Computed values

| crystal | symmetry | system | experimental value | method | result |
|---|---|---|---|---|---|
| GaAlN2 | P3m1, No. 156 | pressure: 5 GPa | - | DFT (PBEsol) | calculated band gap 2.90 eV |
| ReSTe | P-6m2, No. 187 | - | - | DFT (LDA) | density of states within about 0.2 eV of the Fermi level 0.855 states/eV per atom; largest spin moment on one atom 0.000 μB |
| Mo4SSe6Te | Pm, No. 6 | +4.5% strain along the [010] axis, no transverse cell relaxation | - | DFT (LDA) | energy relative to the unstrained cell 21.60 meV/atom; uniaxial stress, positive in tension 7.301 GPa |
| AlGaAs2 | P3m1, No. 156 | at the lattice parameters of AlGaP2 | - | HSE06@PBE | calculated band gap 1.89 eV |
| BN | - | sheet | - | PBE+D3(BJ) | ionization energy 5.92 eV |
| KNaO | F-43m, No. 216 | - | - | MACE-MPA-0 (machine-learned potential) | elastic constant C11 73.98 GPa; elastic constant C12 11.39 GPa; elastic constant C44 -3.27 GPa |
| TiS | P-6m2 | +1% uniaxial strain along [0001] | - | GFN1-xTB (tight binding) | lowest optical phonon at the zone centre (negative if imaginary) 239.7 cm⁻¹ |
| PbF2 | Fm-3m | - | volume = 17.46 Å³/atom (diffraction) | PET-OMat-S (machine-learned potential) | volume 18.0 Å³/atom |